DFT results

C6H6N2O2Te [P-1] by PBEsol+D3(BJ) => theoretical minimum direct energy gap 2.193 eV
PbHg2S3 [P3m1], on the lattice of PbCd2S3 by DD-PBE0 => theoretical minimum direct energy gap 0.936 eV
mercury selenide (HgSe) [P3221], uniaxial strain ∥ [1-100]: +0.8% by TASK => theoretical minimum direct energy gap 2.111 eV [observed: unstrained HgSe (F-43m): band gap 0.0 eV (zero-gap material)]
Cu2Ga4S6IBr [P1], at 1.5 GPa by r2SCAN meta-GGA => theoretical minimum direct energy gap 1.348 eV
CsRbAg6Te4 [C2/m], +1.6% uniaxial strain along [001] by DFT-LDA => theoretical minimum direct energy gap 2.113 eV
B6 N1 P5 [Pmm2], (001) biaxial strain, ε_∥ = +3%, ε_⊥ = 0 by HSE06 hybrid DFT => theoretical minimum direct energy gap 1.702 eV, median energy of optical transitions 7.308 eV, energy difference ΔE with respect to the unstrained lattice 26.34 meV per atom, mean in-plane stress σ_∥ (positive = tensile) 12.75 GPa
C28H26Sn2 [P-1] by M08-SO => theoretical minimum direct energy gap 3.741 eV
Ba2STe [P4/nmm] by r2SCAN meta-GGA => theoretical minimum direct energy gap 2.133 eV
Br3 Ir1 Te6 [R-3c] by rev-vdW-DF2 => theoretical minimum direct energy gap 1.098 eV
Be3 Hg2 Se3 Te2 [Cm], uniaxial strain ∥ [010]: +2% by evGW0@r2SCAN => theoretical minimum direct energy gap 1.719 eV
Mg1 Pb3 S6 Sn2 [P3m1], with the lattice vectors of MgPb3Sn2Se6 by HSE06 hybrid DFT => theoretical minimum direct energy gap 1.472 eV
Na2 Se4 Sn1 Zn1 [I-42m], 4 GPa by DD-RSH-CAM => theoretical minimum direct energy gap 2.883 eV
Ag1 H4 Li3 Se4 [P2], with the lattice vectors of NaLi3H4Se4 by HSE06 hybrid DFT => theoretical minimum direct energy gap 3.307 eV
Ga5 H9 [I4mm], 1 GPa by r2SCAN+D3(BJ) => theoretical minimum direct energy gap 2.545 eV
ordered PbSe0.5S0.5 [P-4m2] by HSE06 hybrid DFT => theoretical minimum direct energy gap 1.475 eV [observed: PbSe0.5S0.5 (alloy, Fm-3m): band gap 0.33 eV (300 K)]
Ba1 O3 Sb1 [C2/m] by r2SCAN meta-GGA => theoretical minimum direct energy gap 2.017 eV [observed: Ba1 O3 Sb1 (breathing-distorted cubic perovskite, Fm-3m): smallest direct gap 2.54 eV (powder, 300 K, diffuse reflectance spectroscopy)]
Pb3 S1 Se1 Te1 [C2/m], (100) biaxial strain, ε_∥ = +2.4%, ε_⊥ = 0 by r2SCANh => theoretical minimum direct energy gap 1.197 eV, energy difference ΔE with respect to the unstrained lattice 10.27 meV per atom, mean in-plane stress σ_∥ (positive = tensile) 2.025 GPa
LiSnNO [Pmmn] by DD-RSH-CAM => theoretical minimum direct energy gap 2.750 eV
Ba1 O6 Sb1 V1 [P312] by HSE06 hybrid DFT => theoretical minimum direct energy gap 3.105 eV, median energy of optical transitions 7.745 eV
As1 Bi3 Rh4 Ti4 [P-43m] by DD-PBE0 => theoretical minimum direct energy gap 1.020 eV, median energy of optical transitions 2.940 eV
Ba1 Cu1 La1 S2 Te1 [Cmcm] by SCAN0 => theoretical minimum direct energy gap 2.475 eV
MgNb2O6 [P-31m], on the lattice of MgV2O6 by vdW-DF3-opt1 => theoretical minimum direct energy gap 3.190 eV [observed: unstrained MgNb2O6 (Pbcn): optical gap 4.2 eV (single crystal, 15 K, optical absorption edge)]
Cd1 Ge1 Li2 Se3 Te1 [Cm] by evGW0@PBEsol => theoretical minimum direct energy gap 2.192 eV
chalcopyrite cadmium silicon phosphide, uniaxial strain ∥ [110]: -2.4% by evGW0@PBEsol => theoretical minimum direct energy gap 1.979 eV [observed: unstrained CdSiP2 (chalcopyrite, I-42d): smallest direct gap 2.71 eV (90 K, thermoreflectance)]